Calculated properties

Measurements on unstrained Hf3N4 (I-43d) find a band gap of 1.8 eV (at an unstated temperature, by x-ray absorption and emission). Within DFT (LDA), cubic trihafnium tetranitride (-1.2% uniaxial strain along [111]) is found to have a computed E_gap of 0.90 eV.

Within DFT-PBEsol, Pb3Mg3S2Se4 [P-3m1] is found to have an electron effective mass m* of 0.37 m₀.

Cu3 Sb1 Te4 [#121] (+3% biaxial strain in the (001) plane, other dimensions held) was studied in DFT-r2SCAN, where its computed E_gap equals 0.00 eV.

Within r²SCAN+D3(BJ), Ta2PdS6 [C2/m] (+3% biaxial strain in the (100) plane, other dimensions held) is found to have a computed direct gap E_g,dir of 0.620 eV.

Ca1 O8 Sr1 Y2 [#8] was studied in DFT-r2SCAN, where its mean distance between the strontium site and the 7 closest atoms equals 2.528 Å.

half-Heusler GdPdBi was studied in DFT-PBEsol, where its cell volume per atom equals 24.7 Å³ per atom.

Within r²SCAN+D3(BJ), Pt1 Te4 V1 [#10] is found to have a net magnetization of 0.30 μ_B/atom.

Within MS-B86bl, I1 O6 Pb1 Sc1 [#149] is found to have a median energy of optical transitions of 7.310 eV.

Within MACE-MPA-0 (machine-learned potential), Al2 O5 Zr1 [#63] (remark: without LO-TO splitting) is found to have an ω_max(Γ) of 816 1/cm.

B2 Pb1 Te4 [#97] was studied in DFT-r2SCAN, where its θ_D from elastic constants equals 190.4 K.

Within r²SCAN+rVV10, Pt2Co2GeSi3 [Pm] is found to have an electronic DOS in a window of about ±0.2 eV centered on the Fermi energy of 0.200 states/eV per atom.

Within PBEsol+SOC, As1 Co1 La1 [#109] (on the lattice of LaPtAs) is found to have a net magnetization of 0.22 μ_B/atom.

Ti4CrN4 [I4/m] (+3.6% biaxial strain in the (001) plane) was studied in HISS, where its net magnetization equals 0.31 μ_B/atom.

Mg4 Rb1 Sb3 [#123] was studied in SevenNet-0 (machine-learned potential) (remark: without LO-TO splitting), where its ω_max(Γ) equals 234 1/cm.

Within GAM, Al1 Au2 Ga1 O4 [#166] is found to have a lowest ω_opt(Γ) (< 0 if imaginary) of 40.31 1/cm, an average high-frequency dielectric constant of 6.730 and a mean long-wavelength refractive index of 2.594.

Mn2 Ti7 [#12] (+0.8% biaxial strain in the (001) plane) was studied in DFT-PBEsol, where its electronic DOS in a window of about ±0.2 eV centered on the Fermi energy equals 1.059 states/eV per atom, its strain energy per atom equals 1.433 meV atom⁻¹ and its mean in-plane stress (negative in compression) equals 2.015 GPa.

Within HSE06+D3(BJ), Cl6 Cu2 Mo1 [#148] is found to have a net magnetization of 0.22 μ_B/atom.

Within DFT (LDA), C18H8S4 [P21/c] (remark: doubtful: it includes the strain energy of another functional's geometry) is found to have a formation energy of 0.07 eV per atom.

Within MACE-MPA-0 (machine-learned potential), Ag2 Cd1 Se2 Si1 Te2 [#5] is found to have a cell volume per atom of 29.5 Å³ per atom.

Within DFT-HSE06, Al1 In1 Se2 [#122] is found to have a computed E_gap of 2.03 eV.

Within HSE06+D3, Ga2 S1 Te1 [#160] is found to have a unit cell dimension a of 3.853 Å, a length of lattice vector c of 24.64 Å, a crystal density of 4.704 g/cm3, a mean NN distance of 2.468 Å, a minimum distance from Ga to its nearest neighbors of 2.416 Å and a maximum distance from Ga to its first-shell neighbors of 2.601 Å.

Within DFT-PBEsol, HgZn3S4 [P3m1] (-2% biaxial strain in the (0001) plane) is found to have a cell volume per atom of 20.1 Å³ per atom.

SbS2 [C2/m] (+3% biaxial strain in the (001) plane, other dimensions held) was studied in DFT (LDA) (remark: doubtful), where its hole conductivity effective mass (directional harmonic mean) equals 0.441 m₀.

Within DFT-PBEsol, RuPt [P4/mmm] is found to have a lowest ω_opt(Γ) (< 0 if imaginary) of 162.5 1/cm.

Within DFT-r2SCAN, Al1 In3 Mo2 Sc1 [#8] is found to have a formation energy of -0.08 eV per atom.

RbCuGe2 [P42/mmc] was studied in DFT-HSE06 (remark: doubtful: two programs disagree under PBEsol), where its computed direct gap E_g,dir equals 1.194 eV.

NiAs-type chromium monosulfide (on the lattice of NbS) was studied in DFT-r2SCAN, where its mean NN distance equals 2.522 Å and its mean distance between the chromium site and the 6 closest atoms equals 2.522 Å.

Au2 Li7 [#162] was studied in DFT (LDA), where its electronic DOS in a window of about ±0.2 eV centered on the Fermi energy equals 0.330 states/eV per atom.

Co2 Cu2 Hf1 Zn2 Zr1 [#115] was studied in SevenNet-l3i5 (machine-learned potential), where its cell volume per atom equals 14.3 Å³ per atom.

Within DFT-PBEsol, Cr1 Pt12 Zn3 [#123] (-1.5% biaxial strain in the (001) plane, other dimensions held) is found to have a net magnetization of 0.11 μ_B/atom.

Within PET-OMAD-S (machine-learned potential), Br3 Cl1 Ge1 Tl2 [#71] is found to have a formation energy of -0.82 eV per atom.

As1 B3 P2 [#25] was studied in PET-OMat-S (machine-learned potential), where its Hill shear modulus equals 136.9 GPa, its VRH Young's modulus equals 310.4 GPa, its Hill-averaged Poisson ratio equals 0.134, its Vickers hardness (empirical model) equals 20.67 GPa, its polycrystalline longitudinal sound velocity equals 9.281 km s⁻¹ and its polycrystalline shear wave velocity equals 6.035 km s⁻¹.